Simulation summary

β-MnB, (100) in-plane biaxial strain of -1% by GGA-PBEsol -> net moment 0.86 μB/atom; vs experiment: unstrained MnB (Pnma): saturation moment per atom = 0.96 μB (0 K)
ZrGeSiN4 (Imma) by GGA-PBEsol -> volume 10.7 Å³/atom
rhombohedral YKS2 (R-3m), (11-20) in-plane biaxial strain of +1% by PET-OMAD-S (machine-learned potential) -> lowest optical phonon at the zone centre (negative if imaginary) 96.05 cm⁻¹
tetragonal NbHfCN (I41md) by GGA-PBEsol -> lowest optical phonon at the zone centre (negative if imaginary) 151.2 cm⁻¹, resistivity from phonons at 300 K (in the basal plane) 20.42 μΩ cm, resistivity from phonons at 300 K (along c) 78.52 μΩ cm, electron-phonon coupling constant λ 0.813, electrons' mean free path at 300 K 3.510 nm
RbTlPdF3Br (Pm), +2% biaxial strain in the (001) plane, other dimensions held by evGW0@r²SCAN -> calculated band gap 4.74 eV
tetragonal Cu3AuNi2 (P4/mmm) by r²SCAN (remark: without LO-TO splitting) -> top optical phonon 260 cm-1
rhombohedral Ga5In2P7 (R3m) by GGA-PBEsol (remark: doubtful) -> static permittivity 13.3
triclinic ordered CuInS0.5TeSe0.5 (P1) by GGA-PBEsol -> transverse speed of sound in a polycrystal 1.961 km/s, elastic Debye temperature 221.8 K
orthorhombic Pd2LaSbAs (Cmcm), in the unit cell of LaMn2SbAs by HISS -> density of states within about 0.2 eV of the Fermi level 0.465 states/eV per atom
LaMgGa2Al (I-4m2) by GGA-PBEsol -> phonon-limited resistivity at 300 K 29.9 μΩ cm
cubic GaNiFeMn (F-43m), at 2.5 GPa by PBEsol+SOC -> calculated band gap 0.00 eV
V4NiGaC2 (P-6m2) by r²SCAN+rVV10 -> calculated band gap 0.00 eV
SnPb3S3Se (Pmmm) by r²SCAN -> volume 26.9 Å³/atom
cubic Li4HF3 (Pm-3m) by SCAN (remark: doubtful: it includes the strain energy of another functional's geometry) -> energy of formation -2.46 eV/atom
trigonal HfSeTe (P-3m1) by optB88-vdW -> calculated band gap 0.00 eV
rhombohedral AgCa2LiCl6 (R3) by r²SCAN (remark: doubtful) -> hole mass (harmonic mean over directions) 3.995 m_e
tetragonal ordered Sn0.5Ge0.25Si0.25 (P-4m2) by MACE-MPA-0 (machine-learned potential) -> energy of formation 0.08 eV/atom
tetragonal ZnSrAsF (P4/nmm) by rev-vdW-DF2 (remark: doubtful: it includes the strain energy of another functional's geometry) -> energy of formation -1.92 eV/atom
Cu2InBSe4 (I-4) by SG4 (remark: doubtful) -> static permittivity 13.8
MgCu2SnSeTe3 (Cm) by GGA-PBEsol -> volume 27.8 Å³/atom
In5Al2GaN8 (Cm) by HISS -> volume 13.3 Å³/atom
Sr2SeF2 (I4/mmm) by GGA-PBEsol -> lowest optical phonon at the zone centre (negative if imaginary) 90.97 cm⁻¹, mean electronic relative permittivity 4.077, long-wavelength refractive index (mean over directions) 2.019, birefringence (extraordinary less ordinary index) -0.206
rhombohedral Hf3TeSe8 (R-3m) by r²SCAN-L (remark: doubtful: it includes the strain energy of another functional's geometry) -> energy of formation -1.09 eV/atom
orthorhombic NbKO3 by r²SCAN+D3(BJ)-ATM -> volume 12.9 Å³/atom; vs experiment: volume = 12.94 Å³/atom (diffraction)
trigonal Mo3TaSe7Te (P3m1) by r²SCAN+D3(BJ) -> density of states within about 0.4 eV of the Fermi level 0.224 states/eV per atom
Mn2CoSn (F-43m), -2% biaxial strain in the (111) plane by GGA-PBEsol (remark: doubtful) -> volume 12.6 Å³/atom
trigonal BeCaPH (P3m1) by GGA-PBEsol -> energy of formation -0.83 eV/atom
tetragonal ZrCl4 (I-42m) by SevenNet-l3i5+D3(BJ) (machine-learned potential) -> volume 32.4 Å³/atom; vs experiment: ZrCl4 (P2/c): volume = 27.82 Å³/atom (diffraction)
orthorhombic Cu4CdSrO6 (Pmm2) by MACE-MPA-0 (machine-learned potential) -> elastic Debye temperature 303.6 K
orthorhombic ordered Ta0.75Nb0.25W (Pmm2) by r²SCAN -> phonon-limited resistivity at 300 K 69.7 μΩ cm
hexagonal CuIn (P63/mmc) by rev-vdW-DF2 -> volume 19.3 Å³/atom
Sc5Co4Cu (P4/mmm) by GGA-PBEsol (remark: without LO-TO splitting) -> top optical phonon 316 cm-1